{"compound": "clinoenstatite-type MgGeO3", "method": "PBE", "formation enthalpy [eV atom⁻¹]": -2.15, "observed": "MgGeO3 (phase not stated): formation enthalpy -1208.3 kJ/mol (298 K)"}
{"compound": "sodium barium bismuth oxide (NaBa4Bi3O)", "space_group": "I4/mcm, tetragonal", "method": "LDA", "calculated electronic band gap [eV]": 0.31}
{"compound": "intermetallic Ni4Al3Pt", "space_group": "Im-3m, cubic", "method": "PBEsol", "frequency of the lowest Γ-point optical mode (negative values denote imaginary frequencies) [cm⁻¹]": -82.23}
{"compound": "IrNi2Si6", "space_group": "I4/mmm", "system": "at 4.5 GPa", "method": "PBEsol", "atomic volume [Å3/atom]": 13.4}
{"compound": "intermetallic WMo5", "space_group": "C2/m, monoclinic", "system": "(100) in-plane biaxial strain of +1%", "method": "PBEsol", "electronic DOS in a window of about ±0.2 eV centered on the Fermi energy [states/eV per atom]": 0.579, "strain energy per atom [meV/atom]": 4.247, "mean in-plane stress (negative in compression) [GPa]": 4.496}
{"compound": "Ti2SiGe", "space_group": "C2/m", "system": "+5.4% shear strain between [001] and [010]", "method": "AM05", "electronic DOS in a window of about ±0.2 eV centered on the Fermi energy [states/eV per atom]": 0.555, "strain energy per atom [meV/atom]": 6.892, "τ [GPa]": 2.980}
{"compound": "CsCu2Cl3", "space_group": "Cmcm", "system": "+3% biaxial strain in the (001) plane", "method": "PBEsol", "CBM effective mass [mₑ]": 0.41}
{"compound": "MoPt2-type Ni2V", "method": "MEAM (force field)", "remark": "doubtful: it relaxed to a cell whose proportions differ from the given one's by over 8%", "atomic volume [Å3/atom]": 12.1, "observed": "volume 11.57 Å³/atom (diffraction)"}
{"compound": "vanadium titanium silicide (VTiSi2)", "space_group": "Cmmm, orthorhombic", "method": "PET-OMAD-S (machine-learned potential)", "atomic volume [Å3/atom]": 13.4}
{"compound": "cubic ZrBaO3", "space_group": "Pm-3m, cubic", "system": "+2.4% axial strain in the [111] direction", "method": "PBE0@PBE", "calculated electronic band gap [eV]": 5.65, "observed": "unstrained ZrBaO3 (cubic perovskite, Pm-3m): band gap 5.3 eV"}
{"compound": "MnMgGe2N4", "space_group": "Cm, monoclinic", "method": "PBEsol", "⟨dNN⟩ (Mn site, 3-fold coordination) [angstrom]": 2.031}
{"compound": "Ge3N4", "space_group": "I-43d, cubic", "system": "+2.4% axial strain in the [110] direction", "method": "HSE06@PBE", "calculated minimum direct band gap [eV]": 3.129}
{"compound": "ZrSi2N4", "space_group": "Pm", "system": "+2% uniaxial strain along [100], other dimensions held", "method": "PBE", "strain energy per atom [meV/atom]": 2.715, "uniaxial stress (tension positive) [GPa]": 3.662}
{"compound": "yttrium chloride (YCl)", "space_group": "R-3m, rhombohedral", "method": "PBE+D3(BJ)", "electronic DOS in a window of about ±0.2 eV centered on the Fermi energy [states/eV per atom]": 1.606, "⟨vF⟩ [10⁵ m/s]": 0.871}
{"compound": "WSeTe", "system": "nanosheet, in-plane strain: -2%, biaxial", "method": "PBEsol", "remark": "doubtful", "ionisation energy [eV]": 5.29}
{"compound": "Cd3In", "space_group": "Immm", "system": "+1.6% uniaxial strain along [100]", "method": "PET-MAD-S 1.6 (machine-learned potential)", "atomic volume [Å3/atom]": 23.4}